DFT results

When orthorhombic YSc2Al2N5 (space group Immm, orthorhombic) is calculated with SevenNet-0 (machine-learned potential), the softest optical mode frequency at q = 0 (negative if unstable) is -231.3 cm^-1. We ran PET-MAD-S 1.6 (machine-learned potential) on a sheet of RuOCl2 and found that its softest optical mode frequency at q = 0 (negative if unstable) is 134.3 cm^-1. We ran PET-OMat-S (machine-learned potential) on YIn5N6 (space group C2/m) and found that its softest optical mode frequency at q = 0 (negative if unstable) is 104.4 cm^-1. When InAlP2 (space group P-4m2) (-1% uniaxial strain along [110]) is calculated with PBE, the softest optical mode frequency at q = 0 (negative if unstable) is 100.6 cm^-1. Experiment gives SiC (3C, F-43m) an electronic permittivity of 6.52. When trigonal SiC (space group P3m1, trigonal) is calculated with PBE, the softest optical mode frequency at q = 0 (negative if unstable) is 182.1 cm^-1 and the average electronic part of the relative permittivity is 7.755. We ran PET-MAD-S 1.6 (machine-learned potential) on PbCdSe2 (space group P3m1) and found that its softest optical mode frequency at q = 0 (negative if unstable) is -29.30 cm^-1. We ran PET-OMat-S (machine-learned potential) on cubic Ba2TiSnO6 (space group Fm-3m, cubic) (at 8 GPa) and found that its softest optical mode frequency at q = 0 (negative if unstable) is 129.8 cm^-1. When trigonal VMoN2 (space group P-3m1, trigonal) is calculated with revPBE, the softest optical mode frequency at q = 0 (negative if unstable) is 218.4 cm^-1. When a sheet of HfNBr (+2% biaxial strain in its plane) is calculated with PBEsol, the softest optical mode frequency at q = 0 (negative if unstable) is 49.42 cm^-1. When Zn3HgSeTe3 (space group R3m) is calculated with PET-OMat-S (machine-learned potential), the softest optical mode frequency at q = 0 (negative if unstable) is 23.46 cm^-1. Experiment gives GeO2 (P42/mnm) an electronic permittivity of 4.1 (in the basal plane). Experiment gives GeO2 (amorphous) a refractive index of 1.606 (fused). We ran PBEsol on GeO2 (space group Fddd) and found that its softest optical mode frequency at q = 0 (negative if unstable) is -121.6 cm^-1, its average electronic part of the relative permittivity is 2.750 and its mean long-wavelength refractive index is 1.658. When orthorhombic HfNbSi (space group Pnma, orthorhombic) is calculated with MACE-MPA-0 (machine-learned potential), the softest optical mode frequency at q = 0 (negative if unstable) is 81.96 cm^-1. When tetragonal ZrPdSi2 (space group P4/mmm, tetragonal) is calculated with PET-OMat-S (machine-learned potential), the softest optical mode frequency at q = 0 (negative if unstable) is 20.05 cm^-1. When beta-LiAl (space group Fd-3m, cubic) (+3% uniaxial strain along [001]) is calculated with PBE, the softest optical mode frequency at q = 0 (negative if unstable) is 251.5 cm^-1. We ran LDA on rhombohedral CdZnSe2 (space group R3m, rhombohedral) and found that its softest optical mode frequency at q = 0 (negative if unstable) is 29.03 cm^-1. When cubic Ni3Sb (space group Pm-3m, cubic) is calculated with r2SCAN, the softest optical mode frequency at q = 0 (negative if unstable) is 146.8 cm^-1. We ran LDA on NbBi (space group I41md) (+1.6% biaxial strain in the (001) plane, other dimensions held) and found that its softest optical mode frequency at q = 0 (negative if unstable) is 83.43 cm^-1. We ran PET-OMat-S (machine-learned potential) on B2 MgAu (space group Pm-3m) (+1.5% biaxial strain in the (111) plane) and found that its softest optical mode frequency at q = 0 (negative if unstable) is 170.5 cm^-1. When SbGaS2Te (space group Imm2) is calculated with PET-OMAD-S (machine-learned potential), the softest optical mode frequency at q = 0 (negative if unstable) is -154.9 cm^-1. We ran rigid-ion Morse (force field) on MgZnO2 (space group P3m1) and found that its softest optical mode frequency at q = 0 (negative if unstable) is 135.7 cm^-1. We ran optB88-vdW on rhombohedral ScSbSTe2 (space group R3m, rhombohedral) and found that its softest optical mode frequency at q = 0 (negative if unstable) is 39.42 cm^-1. We ran PET-OMat-S (machine-learned potential) on monoclinic Ni4AgCuBi2 (space group Pm, monoclinic) (remark: doubtful: it relaxed to a cell whose proportions differ from the given one's by over 8%) and found that its softest optical mode frequency at q = 0 (negative if unstable) is 48.21 cm^-1. When orthorhombic TaNbAs2 (space group Imm2, orthorhombic) (+0.5% biaxial strain in the (001) plane) is calculated with PBEsol, the softest optical mode frequency at q = 0 (negative if unstable) is 132.6 cm^-1. Experiment gives SnO2 (P42/mnm) an electronic permittivity of 4.05 (average over crystal directions) and a refractive index of 2 (mean index). We ran PBEsol on trigonal SnO2 (space group P3_121, trigonal) and found that its softest optical mode frequency at q = 0 (negative if unstable) is 96.22 cm^-1, its average electronic part of the relative permittivity is 3.971 and its mean long-wavelength refractive index is 1.993. We ran EAM (force field) on tetragonal Fe6PtNi (space group P4/mmm, tetragonal) (remark: doubtful: it relaxed to a cell whose proportions differ from the given one's by over 8%) and found that its softest optical mode frequency at q = 0 (negative if unstable) is 99.94 cm^-1. We ran PBE on ScAlO3 perovskite (space group Pnma, orthorhombic) (+1.2% biaxial strain in the (001) plane) and found that its softest optical mode frequency at q = 0 (negative if unstable) is 140.1 cm^-1, its average electronic part of the relative permittivity is 4.458 and its mean long-wavelength refractive index is 2.111. We ran PET-OMat-S (machine-learned potential) on rhombohedral CaZnSeTe (space group R3m, rhombohedral) and found that its softest optical mode frequency at q = 0 (negative if unstable) is 35.36 cm^-1. When orthorhombic TiTaAl6 (space group Cmmm, orthorhombic) is calculated with PET-MAD-S 1.6 (machine-learned potential), the softest optical mode frequency at q = 0 (negative if unstable) is 135.5 cm^-1. We ran PBE on orthorhombic ScNbH2 (space group Pmmm, orthorhombic) and found that its softest optical mode frequency at q = 0 (negative if unstable) is 143.7 cm^-1. When Ca2Sc2CAs2 (space group P-6m2) (+3.6% uniaxial strain along [0001], other dimensions held) is calculated with PET-MAD-S 1.6 (machine-learned potential), the softest optical mode frequency at q = 0 (negative if unstable) is 67.90 cm^-1. We ran SevenNet-l3i5 (machine-learned potential) on TiTaC (space group P3m1) and found that its softest optical mode frequency at q = 0 (negative if unstable) is 182.6 cm^-1. We ran PBE+D3(BJ) on WMoS2Se2 (space group P-6m2) (-3% biaxial strain in the (0001) plane) and found that its softest optical mode frequency at q = 0 (negative if unstable) is 32.08 cm^-1, its average electronic part of the relative permittivity is 13.20 and its mean long-wavelength refractive index is 3.633.